Computed values

## tetragonal SnGeS4 in P-42c, tetragonal, with the lattice vectors of SnGeSe4
TASK results
reciprocal of the direction-averaged inverse hole effective mass: 2.998 m_e

## monoclinic La2Hf2O7 in P2_1, monoclinic
DFT (r2SCAN) results
remark: without LO-TO splitting
highest phonon wavenumber at q = 0 (without LO–TO splitting): 781 1/cm
experiment: La2Hf2O7 (pyrochlore, Fd-3m): highest zone-centre phonon = 755 cm⁻¹ (powder, highest Raman-active mode, F2g, Raman spectroscopy)

## TiCoAl2 in P4/mmm
mBEEF results
enthalpy of formation: -0.5 eV atom⁻¹

## orthorhombic La3Co2Sn7 in Cmmm, orthorhombic
SevenNet-l3i5 (machine-learned potential) results
volume per atom: 25 Å³ per atom
experiment: volume = 24.28 Å³/atom (diffraction)

## cubic Fe13Ge3 in Pm-3m, cubic, uniaxial strain ε = +1.5% along [111]
DFT (PBEsol) results
net magnetic moment μ: 1.6 μB per atom

## triclinic C16H22Br6F2P2Sn in P-1, triclinic
SevenNet-l3i5+D3(BJ) (machine-learned potential) results
incompressibility: 11 GPa

## Ti4CN3 in Cmmm
hybrid DFT (HSE06) results
remark: doubtful: it includes the strain energy of another functional's geometry
enthalpy of formation: -1.7 eV atom⁻¹

## trigonal GeBi2Sb2Se7 in P-3m1, trigonal
DFT (LDA) results
volume per atom: 25 Å³ per atom